crystal; symmetry; case; theory; remark; result; experiment
CsCl-type TmCd; Pm-3m; -; r2SCAN+D4; -; compression modulus 68 GPa; -
NaCl-type thorium monocarbide; -; -; MS2; -; lattice parameter a 5.309 Å; a = 5.34 Å (fcc)
fluorite-type AuIn2; -; -; rVV10; -; ΔHf -0.22 eV atom⁻¹; formation enthalpy = -18 kcal/mol, or -0.26 eV/atom (298.15 K)
rock-salt lithium bromide; -; single point on the r2SCAN geometry; HSE06; on the structure from r²SCAN, of the electrons alone, at long wavelengths; "refractive index n 1.80; double refraction 0.000"; refractive index = 1.783 (cubic, single crystal, at 589 nm, 298 K)
CrB; Cmcm; -; SCAN; -; spin magnetic moment of Cr 0.63 Bohr magnetons; -
lanthanum zirconate; Fd-3m; -; HSE06; -; calculated lowest direct bandgap 5.65 eV; -
wurtzite copper hydride; -; -; r2SCAN0; -; cell volume per atom 8.0 Å^3/atom; volume = 8.36 Å³/atom (diffraction)
tetragonal CsPb2Br5; I4/mcm; -; MS2; -; ΔHf -1.18 eV atom⁻¹; -
CuRbS3Zr; Cmcm; -; PBE0; -; ΔHf -1.45 eV atom⁻¹; -
orthorhombic calcium stannate; -; -; RPBE; -; "aggregate shear modulus 73.9 GPa; E_iso 187 GPa; Poisson's ratio (polycrystalline average) 0.263; stiffness matrix element C11 246 GPa; stiffness matrix element C12 78.9 GPa; stiffness matrix element C13 89.1 GPa"; shear modulus = 88 GPa (powder, ultrasonic interferometry)
Au2Sc; I4/mmm; -; optB88-vdW; -; ΔHf -0.88 eV atom⁻¹; formation enthalpy = -250.2 kJ/mol (high-temperature direct synthesis calorimetry)
skutterudite rhodium triarsenide; -; -; r2SCAN+D3; -; compression modulus 134 GPa; bulk modulus = 130 GPa (skutterudite)
perovskite potassium cobalt fluoride; -; -; AM05; in its own antiferromagnetic order; net magnetic moment μ 0.00 μ_B/atom; -
B2 ZrCo; Pm-3m; -; vdW-DF3-opt2; in its own antiferromagnetic order; net magnetic moment μ 0.00 μ_B/atom; -
Be3Al2Si6O18 beryl; -; -; SCAN; -; "aggregate shear modulus 80.2 GPa; E_iso 211 GPa; Poisson's ratio (polycrystalline average) 0.314; stiffness matrix element C11 314 GPa; stiffness matrix element C12 134 GPa; stiffness matrix element C13 127 GPa"; shear modulus = 79.2 GPa (beryl, 298 K, isotropic average), Poisson's ratio = 0.306 (beryl, single crystal, 298 K, sample of density 2.724 g/cm3, Hill average from single-crystal elastic constants, ultrasonic pulse), C11 = 280 GPa (beryl, single crystal, 298 K), C12 = 123.8 GPa (beryl, single crystal, 298 K), C13 = 114.5 GPa (beryl, single crystal, 298 K)
tephroite (manganese orthosilicate); -; -; MS2; -; spin magnetic moment of Mn 4.17 Bohr magnetons; ordered moment = 5 μB (orthorhombic, for Mn, 4.2 K)
alpha-molybdenum disilicide; -; -; rev-vdW-DF2; -; "lattice parameter a 3.214 Å; lattice parameter c 7.865 Å"; a = 3.203, c = 7.877 Å (tetragonal)
cubic BaTiO3; Pm-3m; -; optB88-vdW; -; compression modulus 172 GPa; bulk modulus = 200 GPa (cubic perovskite)
wittichenite (BiCu3S3); -; single point on the r2SCAN geometry; HSE06; -; calculated lowest direct bandgap 1.86 eV; BiCu3S3 (P212121): smallest direct gap = 1.18 eV (film, 80 K, optical absorption onset)
Ba2InSmTe5; Cmc21; -; PBE; 4f levels left out; calculated lowest direct bandgap 0.68 eV; -
rock-salt calcium selenide; -; -; HSEsol; -; "stiffness matrix element C33 121 GPa; stiffness matrix element C44 29.4 GPa; stiffness matrix element C66 29.4 GPa"; -
GeNa2S4Sr; R3c; -; HSE06+D3; -; "lattice parameter a 23.086 Å; lattice parameter c 6.833 Å"; a = 23.543, c = 6.946 Å (296 K, diffraction)
Mn4Nb2O9; P-3c1; -; revPBE+D3; D3 may have made this false; low-frequency dielectric constant 24.1; static permittivity = 16 (at microwave frequency)
Ca3LiO6Os; R-3c; -; PBE; -; "lattice parameter a 9.332 Å; lattice parameter c 10.824 Å"; a = 9.274, c = 10.78 Å (290 K, diffraction)
rock-salt lithium fluoride; -; -; HSE06; -; "highest Γ phonon frequency (with NAC) 650 cm⁻¹; zone-centre longitudinal optic mode frequency 650 cm⁻¹"; zone-centre LO phonon = 659 cm⁻¹ (NaCl type)
B20 cobalt monosilicide; P213; -; B3LYP; -; spin magnetic moment of Co 0.00 Bohr magnetons; -
tetraindium tritelluride; Pnnm; -; r2SCAN; -; cell volume per atom 33.2 Å^3/atom; volume = 31.62 Å³/atom (diffraction)
half-Heusler titanium cobalt antimonide; -; -; rVV10; -; "speed of sound for longitudinal waves 5.66 km/s; transverse elastic wave velocity 3.14 km/s; Debye temperature 402 K"; longitudinal speed of sound = 5.691 km/s (half-Heusler, ceramic), transverse speed of sound = 3.23 km/s (half-Heusler, ceramic), Debye temperature = 416 K (polycrystal, from elastic constants, from speeds of sound)
C15 Zn2Zr; Fd-3m; -; optB86b-vdW; -; "speed of sound for longitudinal waves 5.11 km/s; transverse elastic wave velocity 2.87 km/s; Debye temperature 374 K"; Debye temperature = 340 K (single crystal, calorimetric, T^3 term of the specific heat below 7 K)
hcp erbium; -; -; LDA; -; "stiffness matrix element C33 99.8 GPa; stiffness matrix element C44 28.7 GPa; stiffness matrix element C66 29.7 GPa"; C33 = 85.54 GPa (hexagonal, single crystal, 298 K), C44 = 27.4 GPa (295 K, measured values compiled by Hearmon)
B1 potassium bromide; -; -; revPBE; -; "aggregate shear modulus 6.41 GPa; E_iso 16.0 GPa; Poisson's ratio (polycrystalline average) 0.248; stiffness matrix element C11 22.1 GPa; stiffness matrix element C12 4.8 GPa; stiffness matrix element C13 4.8 GPa"; shear modulus = 7.85 GPa, Young's modulus = 26.9 GPa (cubic, single crystal), Poisson's ratio = 0.272 (rock salt, 293 K, Hill average of single-crystal constants, resonance), C11 = 34.68 GPa (NaCl type, single crystal, 298 K, adiabatic), C12 = 5.8 GPa (NaCl type, single crystal, 298 K, adiabatic)
copper zinc silicon sulfide; Pmn21; single point on the r2SCAN geometry; HSE06; -; calculated lowest direct bandgap 2.67 eV; smallest direct gap = 3.39 eV (wurtz-stannite, single crystal, E perpendicular to c, extrapolated to 0 K, piezoreflectance)